Simulation summary

r2SCAN+rVV10 gives monoclinic OsTb3Cl3 in P21/m a volume of 26.8 Å³/atom.
LDA predicts that rhombohedral As has a volume of 20.4 Å³/atom. Experimentally, it has a volume of 21.30 Å³/atom (4 K, diffraction).
HSE06+D3 gives orthorhombic Ga2ZnGeN4 in Pmn21 a volume of 11.1 Å³/atom.
r2SCAN+rVV10 gives orthorhombic HgRbCl3 in Pnma a volume of 31.9 Å³/atom.
r²SCAN gives monoclinic BiAuPd4 in C2/m a volume of 16.9 Å³/atom.
r2SCAN+D4 gives tetragonal AlCuGeS4 in I-4 a volume of 19.8 Å³/atom.
r2SCAN+rVV10 predicts that rhombohedral AlSbO3 in R-3 has a volume of 13.9 Å³/atom.
r²SCAN gives monoclinic Al3Sc5 in C2/m a volume of 21.9 Å³/atom.
HSE06+D3 predicts that WS2 in P63/mmc has a volume of 16.8 Å³/atom. When it is measured, the volume is 17.68 Å³/atom (diffraction).
r²SCAN gives rhombohedral Pd4Gd3 in R-3 a volume of 21.1 Å³/atom.
GGA-PBEsol predicts that Ta5W11 in Pm has a volume of 16.2 Å³/atom.
r²SCAN gives orthorhombic Al4Cu2LaSi in Pmm2 a volume of 17.7 Å³/atom.